Calculated properties

BaPbTi2O6 [P4/mmm] | LDA+U | calculated direct band gap: 2.403 eV
cubic double perovskite Sr₂CrReO₆, -3% equibiaxial strain in (111) | PBE (remark: doubtful) | net magnetization: 0.10 μB/atom [measured: Sr2CrReO6 (Fm-3m): saturation moment per atom = 0.129 μB (film, magnetometry)]
W₂Mo₅ [C2/m, No. 12], -1.5% [001] uniaxial strain | LDA | density of states N(E) averaged over approximately EF ± 0.2 eV: 0.572 states/eV per atom
LaCu₂ [P6/mmm, No. 191] | PBE | density of states N(E) averaged over approximately EF ± 0.2 eV: 0.617 states/eV per atom | avg. Fermi velocity vF: 5.373 10⁵ m/s
MgHgZn₂S₄ [P3m1, No. 156], ordering with P3m1 symmetry, 40% of pairs unlike | WC (remark: doubtful: it includes the strain energy of another functional's geometry) | energy difference ΔE with respect to the P3m1 arrangement having 20% dissimilar-atom pairs: 0.838 meV/atom
Mg₃ZnS₄ [C2/m, No. 12], +1.2% equibiaxial strain in (010) | PBEsol | CBM effective mass: 0.33 m_0
RbLiO [P6₃/mmc, No. 194] | MACE-MPA-0 (machine-learned potential) | volume per atom: 15.9 A^3/atom [measured: RbLiO (Pnma): volume = 17.11 Å³/atom (diffraction)]
SnPbGe₂Se₄ [Pm, No. 6] | LDA | CBM effective mass: 0.24 m_0
LaAgV₂O₆ [P4/mmm, No. 123], at p = 2 GPa | PBE | volume per atom: 11.3 A^3/atom
ZrTi₃O₈ [Cm, No. 8], +1.6% equibiaxial strain in (100) | r2SCAN+D3(BJ)-ATM | total energy per atom referenced to zero strain: 5.170 meV/atom | mean in-plane normal stress in the tension-positive convention: 4.048 GPa
B1 SrTe, -3.6% equibiaxial strain in (111) | PBEsol | lowest optical phonon frequency at Γ (imaginary shown as negative): 126.0 cm^-1 | mean clamped-ion dielectric constant: 6.427 | zero-frequency electronic refractive index (directional average): 2.535 | ne − no: 0.019 [measured: unstrained SrTe (Fm-3m): refractive index = 2.408 (at 589 nm)]
WSTe [R3m, No. 160] | LDA | formation energy per atom: -0.49 eV per atom
Zr2GeO3 [P-6m2] | PBE (remark: doubtful: it includes the strain energy of another functional's geometry) | formation energy per atom: -2.01 eV per atom
spinel MnO₂, spin polarization neglected | LDA+U (remark: doubtful: it includes the strain energy of another functional's geometry) | E − EFM (FM-initialized reference): 3020 meV per Mn atom
SnWS4 [P2/m] | r2SCAN+rVV10 | formation energy per atom: -0.55 eV per atom
calcite-type NiCO₃, -1% [11-20] uniaxial strain | r2SCAN | volume per atom: 8.9 A^3/atom [measured: unstrained NiCO3 (R-3c): volume = 9.05 Å³/atom (diffraction)]
ThPt₂ [Fd-3m, No. 227] | r2SCAN | volume per atom: 19.8 A^3/atom
NiPtTe₂ [P-3m1, No. 164], lattice fixed to that of PdPtTe₂ | PBEsol | density of states N(E) averaged over approximately EF ± 0.2 eV: 0.680 states/eV per atom | avg. Fermi velocity vF: 4.719 10⁵ m/s
PdNi₂ [Immm, No. 71], +1% equibiaxial strain in (010) | PBEsol | volume per atom: 12.0 A^3/atom
Ni₂GeSi [Pmn2₁, No. 31], +1% equibiaxial strain in (010) | optB88-vdW | density of states N(E) averaged over approximately EF ± 0.2 eV: 0.317 states/eV per atom
MoGe [P2₁3, No. 198], +2% equibiaxial strain in (001) | PBEsol | calculated band gap: 0.00 eV
S [P3₁21, No. 152] | PBEsol | CBM effective mass: 1.46 m_0
cubic Li₃Bi | PBEsol0 | calculated band gap: 1.36 eV [measured: band gap = 0.7 eV (thermal gap)]
SrB₆ [Pm-3m, No. 221] | PBEsol (remark: doubtful: differences from other cells or methods may come from unequal k-meshes, smearings or other settings; without LO-TO splitting) | highest phonon wavenumber at q = 0 (without LO–TO splitting): 1224 cm^-1